Computed values

Ti6O (space group P-31m) by mBEEF => volume per atom 15.2 Å³/atom [measured: volume = 15.43 Å³/atom (diffraction)]
TaNb2N5 (space group Cmc2_1) by PET-OMat-S (machine-learned potential) => volume per atom 13.2 Å³/atom